DFT results

According to optB88-vdW, WMoAl₁₀ [P312] (uniaxial strain ε = +0.75% along [11̄00]) has an electronic DOS in a window of about ±0.4 eV centered on the Fermi energy of 0.181 states/eV per atom.
At the PET-OMat-S+D3(BJ) (machine-learned potential) level, spinel CuAl₅S₈ (remark: without LO-TO splitting) shows a maximum zone-center phonon frequency (no LO-TO splitting) of 464 cm⁻¹.
At the PW91 level, sphalerite zinc telluride shows a cell volume per atom of 30.2 Å³/atom. Experimentally, ZnTe (F-43m) has a volume of 28.22 Å³/atom (diffraction).
At the LDA level, InVSe₄ [P2/m] (sheared by +4.5% between the [001] and [010] axes) shows a net spin moment of 0.00 μB per atom.
At the PBEsol level, RhCo₂ [C2/m] shows a cell volume per atom of 11.6 Å³/atom.
At the PET-OMAD-S (machine-learned potential) level, Ge₃Si [P3̄m1] (uniaxial strain ε = -0.8% along [0001]) shows a cell volume per atom of 21.9 Å³/atom.
At the r2SCAN level, CdIn₂SnO₆ [P6̄m2] shows a cell volume per atom of 13.9 Å³/atom.
According to PBE, LuScSi2O7 [C2] has an enthalpy of formation of -3.17 eV atom⁻¹.
According to PBEsol, WTi2VO8 [C222] (+1.2% uniaxial strain along [010]) has a cell volume per atom of 11.4 Å³/atom.
According to MACE-MPA-0 (machine-learned potential), Ag2PdO2 [Immm] has a cell volume per atom of 14.4 Å³/atom. Experiment gives it a volume of 13.56 Å³/atom (diffraction).
At the LDA (VWN) level, TiWCo₄ [F4̄3m] shows an electronic DOS in a window of about ±0.2 eV centered on the Fermi energy of 1.732 states/eV per atom, a spin polarisation near the Fermi level of -6.05 % and a max. atomic spin moment ms of 0.204 Bohr magnetons.
According to PBEsol, Fe6CoPd [Amm2] (on the lattice of Fe6CoNi) has a mean distance to the closest neighbouring atom of 2.401 angstrom and an average distance from the Pd site to its 8 nearest neighbors of 2.458 angstrom.